When Ca1 Cu1 Ru1 Si2 (space group I4̄m2, No. 119) is calculated with DFT (PBEsol) (remark: without LO-TO splitting), the maximum zone-center phonon frequency (no LO-TO splitting) is 396 cm^-1.

When LuScInF7 (space group Amm2) is calculated with r2SCAN meta-GGA, the enthalpy of formation is -3.80 eV per atom.

We ran PET-OMAD-S (machine-learned potential) on Mo1 Ru1 Ti2 (space group Fm3̄m, No. 225) and found that its frequency of the lowest Γ-point optical mode (negative values denote imaginary frequencies) is 182.2 cm^-1.

When In1 S3 Sc6 Tl2 (space group C2/m, No. 12) is calculated with DFT-LDA (remark: doubtful: it includes the strain energy of another functional's geometry), the enthalpy of formation is -1.30 eV per atom.

We ran DFT (PBEsol) on Ge1 Mg6 O8 (space group Fm3̄m, No. 225) and found that its conduction-band effective mass is 0.36 m₀.

We ran EAM (force field) on W2Al (space group P-3m1) and found that its compression modulus is 207 GPa.

When Al2 Bi1 La1 O6 (space group Imm2, No. 44) (ε_[100] = -3%, uniaxial) is calculated with DFT (PBEsol) (remark: doubtful: this method may have relaxed the cell to another structure than the given one), the frequency of the lowest Γ-point optical mode (negative values denote imaginary frequencies) is 54.46 cm^-1.

When Ti2 W1 (space group Cmcm, No. 63) is calculated with HSE06 hybrid DFT (remark: doubtful: the k-mesh, or the interpolation on it, may be too coarse), the density of states N(E) averaged over approximately EF ± 0.2 eV is 0.741 states/eV per atom.

When La1 O4 P1 (space group I4₁/a, No. 88) (using the LaAsO₄ cell parameters) is calculated with rev-vdW-DF2, the calculated minimum vertical band gap is 3.868 eV. Experimentally, unstrained La1 O4 P1 (P21/c) has a band gap of 8.7 eV.

We ran HSE06 hybrid DFT on Ni2 V1 Zn1 (space group P4/mmm, No. 123) and found that its density of states N(E) averaged over approximately EF ± 0.2 eV is 0.393 states/eV per atom, its average Fermi velocity is 5.487 10⁵ m/s, its G_VRH is 88.17 GPa, its VRH Young's modulus is 228.8 GPa, its second-order elastic constant C11 is 351.8 GPa and its second-order elastic constant C12 is 81.91 GPa.

We ran PBEsol+DMFT on Mn2Bi (space group P4/nmm) (remark: not the ground state) and found that its calculated E_gap is 0.00 eV.

When hcp Co (space group P63/mmc) (-1% uniaxial strain along [1-100]) is calculated with EAM (force field), the average volume per atom is 11.1 Å3/atom. Measurements on unstrained Co (P63/mmc) find a volume of 11.07 Å³/atom (diffraction).

When Be1 Cu2 S4 Si1 (space group I4̄2m, No. 121) (under biaxial strain of +3% in the (100) plane) is calculated with DFT (PBEsol), the static εr is 9.5.

When HfZrV10 (space group C2/m) is calculated with MS1 (remark: doubtful: it includes the strain energy of another functional's geometry), the enthalpy of formation is 0.14 eV per atom.

When BaSr2HfSn2O9 (space group P3m1) is calculated with HSE06 hybrid DFT, the conduction-band effective mass is 0.32 m₀.

When Bi1 Ca1 In2 (space group C2/m, No. 12) is calculated with r²SCAN+SOC, the density of states N(E) averaged over approximately EF ± 0.4 eV is 0.421 states/eV per atom.